{"formula": "VMoO5", "sg": "P4/n", "xc": "r2SCANh", "calculated band-gap energy [eV]": 2.59, "measured": "band gap 1.6 eV (photoacoustic spectroscopy)"}
{"formula": "orthorhombic LaGaO3", "sg": "Pnma", "case": "on the r2SCAN structure", "xc": "DD-RSH-CAM with spin-orbit coupling", "calculated band-gap energy [eV]": 6.48, "measured": "band gap 4.4 eV (orthorhombic perovskite)"}